DFT results

DFT-r2SCAN run on Al3AsGa4P6 (R3m), -0.5% biaxial strain parallel to (10-10) finished: unit cell dimension c = 66.22 angstrom, mass density = 3.586 g/cm^3, average nearest-neighbour interatomic distance = 2.360 angstrom, minimum first-shell coordination distance d_min of As = 2.401 angstrom, maximum first-shell bond length around arsenic = 2.440 angstrom, lattice strain Δd/d_0 of the (10-10) planes = 0.297 %
DFT-r2SCAN run on Au3C6KN6Pt (P312) (remark: doubtful) finished: unit cell dimension c = 7.967 angstrom
DFT-r2SCAN run on MgHf3N4 (I4/mmm) (remark: doubtful) finished: unit cell dimension c = 8.975 angstrom
r²SCAN+D3(BJ) run on CO2 (C2/c), 1.5 GPa (remark: doubtful) finished: unit cell dimension c = 4.849 angstrom, relative volume variation = -12.76 %
DFT-PBEsol run on Co4Cu3 (I4/mmm), -3% axial strain in the [100] direction finished: unit cell dimension c = 24.86 angstrom, mass density = 9.457 g/cm^3, average nearest-neighbour interatomic distance = 2.404 angstrom, minimum first-shell coordination distance d_min of Cu = 2.428 angstrom, maximum first-shell bond length around copper = 2.532 angstrom, ⟨ε_⊥⟩ = 0.976 %
DFT-HSE06 run on cassiterite (O2Sn), +3% biaxial strain parallel to (100) finished: unit cell dimension c = 3.284 angstrom, mass density = 6.798 g/cm^3, average nearest-neighbour interatomic distance = 2.059 angstrom, minimum first-shell coordination distance d_min of Sn = 2.059 angstrom, maximum first-shell bond length around tin = 2.090 angstrom, lattice strain Δd/d_0 of the (100) planes = -3.748 %; vs expt.: unstrained O2Sn (P42/mnm): a = 4.72, c = 3.17 Å; unstrained O2Sn (cassiterite, P42/mnm): density = 6.95 g/cm³ (single crystal)
DFT-PBEsol run on tetragonal O3W (P4/ncc), +2.4% axial strain in the [100] direction finished: unit cell dimension c = 7.795 angstrom, mass density = 6.859 g/cm^3, average nearest-neighbour interatomic distance = 1.843 angstrom, minimum first-shell coordination distance d_min of W = 1.778 angstrom, maximum first-shell bond length around tungsten = 2.120 angstrom, ⟨ε_⊥⟩ = -0.826 %; vs expt.: unstrained O3W (P21/c): density = 7.16 g/cm³ (crystalline, approximate); unstrained O3W (P4/ncc): a = 5.288, c = 7.863 Å (diffraction)
DFT-PBEsol run on CaAl2S4 (I422), +0.8% uniaxial strain along [100] finished: unit cell dimension c = 5.856 angstrom, mass density = 2.481 g/cm^3, average nearest-neighbour interatomic distance = 2.368 angstrom, minimum first-shell coordination distance d_min of Ca = 3.004 angstrom, maximum first-shell bond length around calcium = 3.039 angstrom, ⟨ε_⊥⟩ = -0.221 %
DFT-HSE06 run on CsH4PtRb (I-4m2), -1% axial strain in the [100] direction finished: unit cell dimension c = 8.459 angstrom, mass density = 4.286 g/cm^3, average nearest-neighbour interatomic distance = 2.059 angstrom, minimum first-shell coordination distance d_min of Cs = 3.086 angstrom, maximum first-shell bond length around cesium = 3.092 angstrom, ⟨ε_⊥⟩ = 0.327 %
DFT-r2SCAN run on Ni2Ge (P63/mmc), +1.6% uniaxial strain along [11-20] finished: unit cell dimension c = 5.020 angstrom, mass density = 9.099 g/cm^3, average nearest-neighbour interatomic distance = 2.365 angstrom, minimum first-shell coordination distance d_min of Ge = 2.292 angstrom, maximum first-shell bond length around germanium = 2.653 angstrom, ⟨ε_⊥⟩ = -0.579 %; vs expt.: unstrained Ni2Ge (NiAs type, P63/mmc): a = 3.95, c = 5.04 Å (composition may deviate from nominal)
DFT-PBEsol run on Pu3Sn (P4mm), +1% biaxial strain parallel to (100) finished: unit cell dimension c = 4.618 angstrom, mass density = 14.88 g/cm^3, average nearest-neighbour interatomic distance = 3.178 angstrom, minimum first-shell coordination distance d_min of Pu = 3.156 angstrom, maximum first-shell bond length around plutonium = 3.309 angstrom, lattice strain Δd/d_0 of the (100) planes = -0.975 %
DFT-PBEsol run on K3AsP2 (C2/c), +0.8% uniaxial strain along [100] (remark: doubtful) finished: unit cell dimension c = 8.761 angstrom, maximum first-shell bond length around potassium = 3.645 angstrom